Computed values

GdV [Pm-3m, no. 221]
functional: r²SCAN
volume: 23.7 Å³ per atom

Er(OH)Se [P2_1/m, no. 11]
functional: r2SCAN+rVV10
volume: 17.7 Å³ per atom

P4O6 [I-4, no. 82]
functional: r2SCAN+rVV10
volume: 16.5 Å³ per atom
measured: P4O6 (P21/m): volume 16.60 Å³/atom (diffraction)

Cu2MnTiO6 [P2/m]
functional: r2SCAN+U
volume: 10.2 Å³ per atom

ZrO(NO3)2 [P-31c]
functional: r2SCAN+rVV10
volume: 11.8 Å³ per atom

TiW2Ni [P4/nmm, no. 129]
functional: r²SCAN
volume: 14.6 Å³ per atom

AgCrF7 [C2/m, no. 12]
functional: r2SCAN+U+rVV10
volume: 14.7 Å³ per atom

Ga2TeF4 [Pc, no. 7]
functional: r2SCAN+rVV10
volume: 16.4 Å³ per atom

La2AlSe5 [P4/mmm, no. 123]
functional: r2SCAN+rVV10
volume: 25.0 Å³ per atom

ZnSbCl7 [P-1, no. 2]
functional: r2SCAN+rVV10
volume: 24.9 Å³ per atom

Ti2WN2 [P4/nmm, no. 129]
functional: r²SCAN
volume: 10.9 Å³ per atom

Fe2TiO5 [Cc, no. 9]
functional: HSE
volume: 10.3 Å³ per atom
measured: Fe2TiO5 (C2/c): volume 10.43 Å³/atom (diffraction)

InVO4 [I41/a]
functional: GGA-PBEsol
volume: 10.9 Å³ per atom
measured: InVO4 (Cmcm): volume 13.53 Å³/atom (diffraction)

Mg2Pd2H [Cmce, no. 64]
functional: r²SCAN
volume: 13.3 Å³ per atom

Sc3In2N5 [P-3m1, no. 164]
functional: r²SCAN
volume: 11.9 Å³ per atom

Ti5W3In2 [P4/nmm, no. 129]
functional: r²SCAN
volume: 17.2 Å³ per atom

Zr4TaB2 [Pmmn, no. 59]
functional: r²SCAN
volume: 17.1 Å³ per atom

SrLa2Al2CrO9 [I4/mmm, no. 139]
functional: HSE
volume: 10.9 Å³ per atom

Sr2MgMn2P2O2 [I-4m2, no. 119]
functional: r²SCAN
volume: 17.3 Å³ per atom

FeThN2 [P4/mmm, no. 123]
functional: r²SCAN
volume: 12.9 Å³ per atom

ScZn2Ge3 [I4/mmm, no. 139]
functional: r²SCAN
volume: 18.6 Å³ per atom

Li6Nb4Mn5H30 [Imm2, no. 44]
functional: r²SCAN
volume: 6.6 Å³ per atom

InGeSi [I4_1md, no. 109]
functional: r²SCAN
volume: 25.4 Å³ per atom

RuGe2 [C2/m, no. 12]
functional: r²SCAN
volume: 15.6 Å³ per atom

Ti2Se [P4/nmm, no. 129]
functional: r²SCAN
volume: 19.0 Å³ per atom
measured: Ti2Se (Pnnm): volume 16.46 Å³/atom (diffraction)

Ti3O5 [Cm]
functional: r2SCAN+U
volume: 11.8 Å³ per atom
measured: Ti3O5 (Cmcm): volume 10.77 Å³/atom (diffraction)

NiSeO3 [Pnma, no. 62]
functional: r2SCAN+U
volume: 11.0 Å³ per atom

Mn2CoSi3 [P2_12_12_1, no. 19]
functional: r²SCAN
volume: 11.3 Å³ per atom

MoF6 [Pnma, no. 62], spin-paired calculation
functional: r2SCAN+U+rVV10
volume: 13.4 Å³ per atom
measured: MoF6 (Pnma): volume 14.21 Å³/atom (diffraction)

alpha-Mn2GeO4
functional: r²SCAN
volume: 12.1 Å³ per atom

Si3PS [C2/m]
functional: r2SCAN+rVV10
volume: 21.0 Å³ per atom

Na2OsF7 [Pnma, no. 62]
functional: r²SCAN
volume: 16.6 Å³ per atom